Calculated properties

We ran r²SCAN+rVV10 on HgCd$_{3}$As$_{2}$Br$_{2}$ (Pmma, orthorhombic) and found that its volume per atom is 29.7 Å³ per atom. When NpS<sub>2</sub>Br<sub>2</sub> (C2/m) is calculated with r²SCAN+rVV10, the volume per atom is 29.4 Å³ per atom. When Pt12Zn3Al (P4/mmm) is calculated with DFT (r2SCAN), the volume per atom is 14.8 Å³ per atom. We ran r²SCAN+rVV10 on BaIn<sub>2</sub>Se<sub>4</sub> (Fddd) and found that its volume per atom is 31.2 Å³ per atom. We ran r²SCAN+U on Sr<sub>2</sub>NbVO<sub>6</sub> (C2/m) and found that its volume per atom is 12.4 Å³ per atom. We ran DFT (r2SCAN) on Zr<sub>5</sub>CoAu<sub>2</sub> (Pbam) and found that its volume per atom is 20.3 Å³ per atom. When Nb<sub>2</sub>Mo<sub>2</sub>C<sub>3</sub> (C2/m) is calculated with DFT (r2SCAN), the volume per atom is 12.1 Å³ per atom. We ran r²SCAN+U on CsCo2F6 (I41/amd) and found that its volume per atom is 15.3 Å³ per atom. We ran DFT (r2SCAN) on Pd<sub>2</sub>AuGa<sub>4</sub> (C2/m) and found that its volume per atom is 17.3 Å³ per atom. When La<sub>4</sub>Ga<sub>3</sub> (R-3m) is calculated with DFT (r2SCAN), the volume per atom is 29.6 Å³ per atom. We ran DFT (r2SCAN) on Zn3As2O6 (P21/c) and found that its volume per atom is 15.4 Å³ per atom. When it is measured, the volume is 15.22 Å³/atom (120 K, diffraction). When CaLa<sub>3</sub>In<sub>12</sub> (P4/mmm) is calculated with DFT (r2SCAN), the volume per atom is 26.8 Å³ per atom. We ran DFT (r2SCAN) on BaAc<sub>2</sub>H<sub>8</sub> (Immm) and found that its volume per atom is 14.3 Å³ per atom. We ran r²SCAN+rVV10 on Tl<sub>2</sub>AgNpBr<sub>8</sub> (P2/m) and found that its volume per atom is 33.8 Å³ per atom. We ran r²SCAN+rVV10 on C15H14BrMnN2O3S (P-1) and found that its volume per atom is 10.6 Å³ per atom. We ran r²SCAN+U on V5F11 (P21/c) and found that its volume per atom is 14.4 Å³ per atom. We ran DFT (r2SCAN) on Sr2Rh4InSn3 (P-4m2) and found that its volume per atom is 22.2 Å³ per atom. We ran DFT (r2SCAN) on Sc<sub>3</sub>GeTe<sub>2</sub> (Fddd) and found that its volume per atom is 24.1 Å³ per atom. When Li<sub>2</sub>Cr(AsO<sub>4</sub>)(CO<sub>3</sub>) (P2<sub>1</sub>/m) is calculated with r²SCAN+U, the volume per atom is 11.4 Å³ per atom. When KCdNpBr6 (P-31c) is calculated with r²SCAN+U, the volume per atom is 37.0 Å³ per atom. When C4H10SeSn (P21/c) is calculated with r²SCAN+rVV10, the volume per atom is 10.6 Å³ per atom. When Y5ScCu4 (P4/mmm) is calculated with DFT (r2SCAN), the volume per atom is 22.6 Å³ per atom. We ran DFT (r2SCAN) on Nb6RhC4 (Cmcm) and found that its volume per atom is 13.0 Å³ per atom. We ran r²SCAN+rVV10 on C<sub>26</sub>H<sub>24</sub>Cl<sub>6</sub>Ga<sub>2</sub>P<sub>2</sub> (P-1) and found that its volume per atom is 12.3 Å³ per atom. When PuBr<sub>5</sub>Cl (Cm) is calculated with r²SCAN+rVV10, the volume per atom is 33.8 Å³ per atom. When RhIrZnAl (F-43m) is calculated with DFT (r2SCAN), the volume per atom is 13.3 Å³ per atom. When Cs<sub>3</sub>Ag<sub>2</sub>CdF<sub>9</sub> (P-3m1) is calculated with DFT (r2SCAN), the volume per atom is 17.6 Å³ per atom. We ran DFT (r2SCAN) on Zr2VNi4As4 (Pm) and found that its volume per atom is 15.3 Å³ per atom. We ran r²SCAN+U+rVV10 on Rb<sub>2</sub>CrBrCl<sub>3</sub> (Aea2) and found that its volume per atom is 29.5 Å³ per atom. We ran DFT (r2SCAN) on Rb<sub>2</sub>SbO(OH)<sub>5</sub> (P-1) and found that its volume per atom is 11.9 Å³ per atom. We ran r²SCAN+rVV10 on SnTeSe3 (P63mc) and found that its volume per atom is 27.5 Å³ per atom. We ran DFT (r2SCAN) on Fe<sub>2</sub>Ni<sub>21</sub>B<sub>6</sub> (Fm-3m) and found that its volume per atom is 9.6 Å³ per atom.